According to DFT (PBE), Cu3AsS4 [Pmn21] has a calculated energy band gap of 0.00 eV. Measurements on Cu3AsS4 (Pmn21) find a band gap of 1.24 eV. At the DFT (PBE) level, PdNiGe [P4/nmm, No. 129] (remark: doubtful: it includes the strain energy of another functional's geometry) shows an E_form of -0.38 eV atom⁻¹. According to DFT (PBE), the (101̄0) surface of Al₂GaB₃N₃P₃ [P31m, No. 157] (slab thickness = 14.3 Å) has a mean nearest-neighbor separation of 1.742 Å, a geometric slab thickness excluding atomic radii of 13.24 Å and a shortest interatomic distance d_min of 1.411 Å. According to r2SCAN meta-GGA, barium yttrium tantalate [Fm3̄m, No. 225] (remark: doubtful: it includes the strain energy of another functional's geometry) has an E_form of -3.52 eV atom⁻¹. According to r2SCAN meta-GGA, Cu substituting for Ni in TiNiSi4 [P4/mmm] (1 in 4) has a DOS near E_F (about ±0.4 eV) of 0.286 states/eV per atom. According to DFT (PBE), the (100) surface of SnMgO₂ [P4/nmm, No. 129] (slab thickness = 4.7 Å) has a surface energy of 1.09 J m⁻². At the PBE+D3(BJ) level, W₄PS₅Se₂ [Cm, No. 8] (dopant pair: middle) shows a d_min(P–P) of 4.550 Å. According to DFT-LDA, the (001) surface of fcc zirconium (slab thickness = 11.3 Å) (remark: doubtful: it includes the strain energy of another functional's geometry) has a surface energy of 1.61 J m⁻². As measured, Zr (α (hcp), P63/mmc) has a mean surface energy of 1.9 J/m². At the DFT (PBE) level, a Hg-for-Ga substitution (Hg(Ga)) in ScInGaN₃ [P3m1, No. 156] (substitution level 1/4) (remark: doubtful: the moment doesn't fit the electron count, so bands are partly filled on this k-mesh) shows a total spin magnetic moment of the cell of 0.607 Bohr magnetons and a largest local magnetic moment (spin contribution) of 0.106 Bohr magnetons. At the PBE+D3(BJ) level, a sheet of SnGeSe4 shows an ionization potential of 5.72 eV. According to MS2, the (010) surface of Ga₂AlP₃ [Imm2, No. 44] (slab thickness = 5.8 Å) (remark: doubtful: it includes the strain energy of another functional's geometry) has a surface energy of 0.94 J m⁻². According to DFT (PBE), WVO₄ [Cmmm, No. 65] (remark: not the ground state) has a DOS near E_F (about ±0.2 eV) of 0.414 states/eV per atom, a spin polarization around the Fermi energy of 43.23 % and a largest local magnetic moment (spin contribution) of 1.772 Bohr magnetons.